DFT results

Compound & Symmetry & measured & Theory & Remark & Elastic stiffness c33 [GPa] & Elastic stiffness c44 [GPa] & Elastic stiffness c66 [GPa] \\
\hline
CsMnBr3 & P63/mmc & C33 = 39.3 GPa (single crystal, 298 K, ultrasonic phase comparison), C44 = 2.9 GPa (single crystal, 298 K, ultrasonic phase comparison) & AM05 & - & 33.4 & 1.8 & 6.3 \\
β-B$_{2}$HfO$_{5}$ & - & - & r2SCAN+D4 & - & 469 & 161 & 137 \\
H$_{4}$Mg$_{10}$O$_{18}$Si$_{3}$ & Pnn2 & - & HSE06+D3 & - & 307 & 98.9 & 99.4 \\
lanthanum zirconium oxide (La$_{2}$Zr$_{2}$O$_{7}$) & Fd$\bar{3}$m & - & vdW-DF-cx & - & 275 & 91.0 & 91.0 \\
NZP-type O$_{12}$P$_{3}$RbTi$_{2}$ & - & - & r2SCAN+rVV10 & - & 244 & 86.9 & 51.9 \\
kagome-staircase Ni$_{3}$O$_{8}$V$_{2}$ & - & - & revPBE+D3 & D3 may have made this false & 223 & 58.8 & 61.7 \\
rock-salt SrSe & Fm-3m & - & rev-vdW-DF2 & - & 106 & 21.3 & 21.3 \\
B$_{2}$CLuNi$_{2}$ & I4/mmm & C33 = 306.8 GPa (77 K, ultrasonic phase method), C44 = 59.7 GPa (77 K, ultrasonic phase method), C66 = 157.1 GPa (77 K, ultrasonic phase method) & r2SCAN+rVV10 & - & 341 & 62.4 & 160 \\
β-Ga$_{2}$O$_{3}$ & C2/m & - & HSE & - & 358 & 51.5 & 99.5 \\
perovskite YTiO3 & Pnma & - & revPBE & - & 276 & 63.6 & 87.6 \\
C$_{2}$SiTi$_{3}$ & P6$_{3}$/mmc & - & rVV10 & - & 341 & 146 & 133 \\
galaxite (Al$_{2}$MnO$_{4}$) & - & C44 = 124.9 GPa (single crystal, Brillouin scattering) & BLYP & - & 246 & 97.2 & 97.2 \\